HSE06 run on Pb2O3 [P2_1/c] finished: computed band gap Eg = 2.08 eV
HSE06+D3(BJ) run on C9H5F3MoO3 [P1], under an applied pressure of 4 GPa (remark: without LO-TO splitting) finished: highest phonon wavenumber at q = 0 (without LO–TO splitting) = 3347 1/cm; vs experiment: C9H5F3MoO3 (P1) at ambient pressure: highest zone-centre phonon 3126 cm⁻¹ (ATR infrared spectroscopy)
PBEsol run on In6S7 [P2_1/m], under uniaxial strain of +1.6% in the [010] direction, other dimensions fixed (remark: doubtful: the gap is so narrow that the bands may be crossed or inverted) finished: computed direct band gap = 0.070 eV; vs experiment: unstrained In6S7 (P21/m): band gap 0.64 eV (single crystal, electrical conductivity and Hall coefficient against temperature)
PBEsol+U run on K2PbMnV2O8 [P-3m1] finished: computed band gap Eg = 3.12 eV
PET-OMAD-S (machine-learned potential) run on Ti3TaC2N2 [R-3m] finished: K0 = 262 GPa
MACE-MPA-0 (machine-learned potential) run on MnZn [P4/mmm], on the lattice of MnAl (remark: doubtful: it relaxed to a cell whose proportions differ from the given one's by over 8%) finished: elastic constant C44 = 116.4 GPa, νH = 0.286, polycrystalline P-wave velocity = 5.185 km/s, isotropic aggregate VS = 2.838 km/s, Debye temperature ΘD from the average sound velocity = 397.1 K
HSE06+BSE run on Sn3Cl2Br4 [P-3m1] finished: median photon energy hν for optical transitions = 4.687 eV
HSE06@PBE run on Sb2Se3, two-dimensional (2D) nanosheet finished: IP = 5.41 eV
r2SCAN run on Sr2B2O5 [Immm] finished: computed direct band gap = 3.599 eV
r2SCAN run on ScNb3Co8 [R3m] finished: average volume per atom = 12.5 Å³/atom
WC run on HfRh [P4/mmm] finished: density of states within about 0.2 eV of the Fermi energy = 0.961 states/eV per atom, avg. Fermi velocity vF = 5.141 10⁵ m/s
PBEsol run on Pt3In2 [P6_3/mmc], under uniaxial strain of -3% in the [1-100] direction, other dimensions fixed (remark: doubtful) finished: density of states within about 0.4 eV of the Fermi energy = 0.210 states/eV per atom
LDA run on Hg2ZnTe3 [Immm] (remark: doubtful: it includes the strain energy of another functional's geometry) finished: E_form = -0.09 eV atom⁻¹
ωB97X run on Ca3Bi3As2PS3 [Cm] finished: computed band gap Eg = 5.31 eV
r2SCAN run on PbHg3SSe3 [P3m1] finished: average volume per atom = 30.9 Å³/atom
MS0 run on Sc2InS [R-3m], +1.5% [1-100] uniaxial strain finished: density of states within about 0.2 eV of the Fermi energy = 0.469 states/eV per atom, avg. Fermi velocity vF = 4.153 10⁵ m/s